tetragonal AlBP2 in No. 115, at 10 gigapascals / HSEsol / calculated smallest direct gap: 1.194 eV
GaAl2P3 in I-4m2 / PBE / volume: 20.9 Å³/atom
hexagonal AgSb in No. 187 / r²SCAN (remark: without LO-TO splitting) / top optical phonon: 117 cm-1
hexagonal HfWC2 in No. 187 / PBE / density of states within about 0.2 eV of the Fermi level: 0.638 states/eV per atom / mean Fermi velocity: 3.179 10⁵ m/s
L12 Pt3Ag in No. 221 / PBEsol / density: 18.85 g/cm³ / mean distance to the nearest neighbour: 2.785 Å / lattice constant a: 3.938 Å / mean distance from the Pt site to its 12 nearest neighbours: 2.785 Å; vs experiment: a = 3.89 Å (L1_2)
pyrite-type rhodium disulfide / PBE / volume: 16.1 Å³/atom; vs experiment: volume 14.52 Å³/atom (diffraction)
O3-RhNaO2 / PBEsol / shear modulus (Hill average): 70.50 GPa / Young's modulus (Hill average): 179.1 GPa / elastic constant C11: 283.9 GPa / elastic constant C12: 92.32 GPa / elastic constant C13: 74.79 GPa
YVO4 in I41/amd / PBEsol / elastic constant C33: 316.0 GPa / elastic constant C44: 45.89 GPa / Poisson's ratio (Hill average): 0.337 / longitudinal speed of sound in a polycrystal: 6.927 km/s / transverse speed of sound in a polycrystal: 3.438 km/s / elastic Debye temperature: 486.7 K; vs experiment: C33 313.7 GPa (zircon, 300 K, ultrasonic), C44 48.2 GPa (zircon, 300 K, ultrasonic); YVO4 (I41/amd): Poisson's ratio 0.33 (single crystal, Nd-doped)